{"compound": "NiPd2O3", "space_group": "Cccm, No. 66", "method": "r²SCAN+U", "computed least direct gap [eV]": 1.01}
{"compound": "Sr2LaScO5", "space_group": "P21", "method": "DFT-r2SCAN", "computed band gap [eV]": 4.03}
{"compound": "LaFeGa4Ge2", "space_group": "P4/mmm, No. 123", "method": "DFT-r2SCAN", "volume [Å³/atom]": 18.7}
{"compound": "Fe9(OH)27·5H2O", "space_group": "P1, No. 1", "method": "r²SCAN+U+rVV10", "bulk modulus [GPa]": 66}
{"compound": "Nb2O5 (diniobium pentoxide)", "space_group": "C2, No. 5", "method": "G0W0 from r²SCAN", "computed excess of the least direct gap over the band gap by G0W0, before the exciton [eV]": 0.56}
{"compound": "K3Ti2NH3OF15", "space_group": "P1, No. 1", "method": "DFT-r2SCAN", "volume [Å³/atom]": 14.0}
{"compound": "Pd2C", "space_group": "Cmcm, No. 63", "method": "DFT-r2SCAN", "remark": "the magnetic order is undecided", "largest atomic moment [μB]": 0.29, "magnetisation [T]": 0.15, "size of the spin polarisation at Fermi level [%]": 44, "lead of parallel spins over the best other order [meV per magnetic atom]": 0.0}
{"compound": "FeMoO4", "space_group": "P2/c", "method": "r²SCAN+U", "bulk modulus [GPa]": 147}
{"compound": "CdTe", "space_group": "P-3m1", "system": "(0001) surface", "method": "r²SCAN+rVV10", "ionization potential [eV]": 5.59, "measured": "CdTe (F-43m): ionisation energy 5.8 eV"}
{"compound": "Sr4FeCu2ZnGe4", "space_group": "P3m1", "method": "DFT-r2SCAN", "formation energy [eV/atom]": -0.45}
{"compound": "VO (vanadium(II) oxide)", "space_group": "Pbcm, No. 57", "system": "(011) face", "method": "DFT-r2SCAN", "remark": "may be polar", "surface energy [J/m2]": 1.87}
{"compound": "NaCuO2 (sodium cuprate(III))", "space_group": "Cmcm, No. 63", "method": "r²SCAN+U", "density [g/cm³]": 3.82, "energy above competing phases [meV/atom]": 12}
{"compound": "Fe4Mo3O15", "space_group": "R3", "method": "r²SCAN+U", "formation energy [eV/atom]": -1.72}
{"compound": "Ti3W2B4C3(20-25) slab", "space_group": "P-6m2, No. 187", "method": "DFT-r2SCAN", "surface energy [J/m2]": 3.23}
{"compound": "Mn3IrSi", "space_group": "P213, No. 198", "method": "DFT-r2SCAN", "formation energy [eV/atom]": -0.48}
{"compound": "Li6Ta4Mn5H30", "space_group": "I-4", "method": "DFT-r2SCAN", "shear modulus [GPa]": 71, "Young's modulus [GPa]": 172}
{"compound": "Sr3Ti2VN6", "space_group": "P21/m", "method": "DFT-PBEsol", "computed band gap [eV]": 0.00}
{"compound": "FeSc2TaS6", "space_group": "R3, No. 146", "method": "r²SCAN+rVV10", "largest atomic moment [μB]": 3.08, "magnetisation [T]": 0.18, "size of the spin polarisation at Fermi level [%]": 79, "lead of parallel spins over the best other order [meV per magnetic atom]": 7}
{"compound": "Cs2MoCl6 (caesium hexachloromolybdate(IV))", "space_group": "Fm-3m, No. 225", "method": "r²SCAN+U+rVV10", "volume [Å³/atom]": 29.4, "measured": "volume 29.58 Å³/atom (293 K, diffraction)"}
{"compound": "RbBaLuTeO6", "space_group": "F-43m, No. 216", "method": "DFT-r2SCAN", "density [g/cm³]": 7.23, "energy above competing phases [meV/atom]": -35, "cohesive energy [eV/atom]": 5.14}
{"compound": "Mg3O2", "space_group": "P3m1, No. 156", "method": "DFT-r2SCAN", "formation energy [eV/atom]": -2.10}
{"compound": "BiSbPo2Te", "space_group": "P21/m", "method": "r²SCAN+rVV10", "density [g/cm³]": 8.28, "energy above competing phases [meV/atom]": -13, "cohesive energy [eV/atom]": 2.68, "states at Fermi level [per eV per atom]": 0.00}
{"compound": "Ca2CdO3", "space_group": "I4/mmm, No. 139", "method": "DFT-HSE06", "computed least direct gap [eV]": 3.64, "computed band gap with spin-orbit coupling [eV]": 3.04}
{"compound": "Pd5Ag2Si3", "space_group": "P21/m, No. 11", "method": "DFT-r2SCAN", "volume [Å³/atom]": 14.9}